Task: estimate the DFT (PBE) result for cubic TiSiO4 in F-43m, no. 216.
Answer: mean electron effective mass 3.67 m_e

Q: What does DFT (PBE) give for cubic TmP in Fm-3m, no. 225 (remark: not the ground state)?
A: The density of states within about 0.2 eV of the Fermi level is 5.872 states/eV per atom, the mean Fermi velocity is 0.649 10⁵ m/s, the spin polarisation near the Fermi level is -91.82 % and the largest spin moment on one atom is 1.552 μB.

Task: estimate the PBE0@PBE result for a free-standing 2D crystal of InGaSe2.
Answer: computed band gap 3.0 eV

Q: What does DFT (PBEsol) give for tetragonal Cs2SnGeBr6 in P4/mmm, no. 123?
A: The density is 4.348 g/cm³, the mean distance to the nearest neighbour is 3.005 Å, the lattice constant a is 5.642 Å, the lattice constant c is 11.24 Å and the mean distance from the Br site to its 2 nearest neighbours is 2.817 Å.

Task: estimate the DFT (PBEsol) result for orthorhombic Al4PAs3 in Pmm2, no. 25 ((001) biaxial strain, ε = +3%).
Answer: volume 23 Å³/atom

Q: What does rSCAN give for a sheet of InS (+0.5% biaxial strain in its plane)?
A: The computed band gap is 2.3 eV.

Q: What does DFT (PBEsol) give for monoclinic HfTiV2O8 in Pm, no. 6 ((010) biaxial strain, ε = +2.4%)?
A: The longest distance from O to its first shell of neighbours is 2.122 Å.

Task: estimate the PET-OMat-S (machine-learned potential) result for orthorhombic Mg6AgSb in Amm2, no. 38.
Answer: formation energy -0.1 eV/atom

Q: What does DFT (PBEsol) give for ScTiCu2 in P4/mmm (-1.2% biaxial strain in the (001) plane)?
A: The lattice constant a is 3.081 Å, the lattice constant c is 6.374 Å, the density is 6.035 g/cm³, the mean distance to the nearest neighbour is 2.652 Å, the shortest distance from Cu to its first shell of neighbours is 2.601 Å and the longest distance from Cu to its first shell of neighbours is 3.081 Å.

Q: What does DFT (PBEsol) give for HfTi3CN in Amm2 (-3% uniaxial strain along [100])?
A: The longest distance from C to its first shell of neighbours is 2.218 Å and the mean transverse strain is 0.678 %.

Q: What does DFT (PBE) give for rhombohedral Ga3AlN4 in R-3m, no. 166 ((0001) biaxial strain, ε = -0.75%)?
A: The strain normal to the (0001) plane is 0.211 %.

Task: estimate the PET-MAD-S 1.6 (machine-learned potential) result for monoclinic YScAlN3 in C2/m, no. 12.
Answer: bulk modulus 187 GPa

Task: estimate the PET-MAD-S 1.6 (machine-learned potential) result for monoclinic GaAl5Sb6 in Cm, no. 8.
Answer: volume 29 Å³/atom

Q: What does PBE+D3(BJ) give for orthorhombic InGaPAs in Pmm2, no. 25?
A: The computed band gap is 0.3 eV.

Task: estimate the MACE-MPA-0 (machine-learned potential) result for cubic HfOS in P213, no. 198.
Answer: longitudinal speed of sound in a polycrystal 5.130 km/s, transverse speed of sound in a polycrystal 2.707 km/s and elastic Debye temperature 363.1 K

Task: estimate the DFT (LDA) result for monoclinic SnMoS4 in Cm, no. 8.
Answer: formation energy -0.5 eV/atom

Task: estimate the DFT (PBE) result for tetragonal CuZn2InSe4 in I-42m, no. 121.
Answer: lowest optical phonon at the zone centre (negative if imaginary) 62.49 cm⁻¹

Q: What does DFT (PBEsol) give for tetragonal Ba2NbSnO6 in P4/mmm, no. 123 ((001) biaxial strain, ε = -2.25%)?
A: The volume is 14 Å³/atom.

Q: What does PBE0@PBE give for a free-standing 2D crystal of TlI (+4.5% in-plane biaxial strain)?
A: The computed band gap is 4.4 eV.

Task: estimate the DFT (PBE) result for tetragonal SnSiO4 in I-4, no. 82.
Answer: elastic constant C33 38.14 GPa, elastic constant C44 14.29 GPa, Poisson's ratio (Hill average) 0.227, longitudinal speed of sound in a polycrystal 3.555 km/s, transverse speed of sound in a polycrystal 2.112 km/s and elastic Debye temperature 263.3 K

Task: estimate the HSE06@PBE result for monoclinic GeSi2N4 in P21/m, no. 11 ((001) biaxial strain, ε = +2%).
Answer: computed band gap 4.7 eV

Task: estimate the PW91 result for trigonal MgCuSe2 in P3m1, no. 156 (shear strain of +1.5% between the [11-20] and [0001] directions) (remark: doubtful: it includes the strain energy of another functional's geometry).
Answer: energy relative to the unstrained cell 0.125 meV/atom

Q: What does PBE+rVV10L give for hcp Sn in P63/mmc?
A: The lowest optical phonon at the zone centre (negative if imaginary) is 29.05 cm⁻¹.

As measured, Li2NiW2O8 (P-1) has an ordered moment of 1.8 μB (triclinic, for Ni, 1.5 K, neutron powder diffraction).
Task: estimate the LDA+U result for triclinic Li2NiW2O8 in P-1, no. 2.
Answer: largest spin moment on one atom 1.773 μB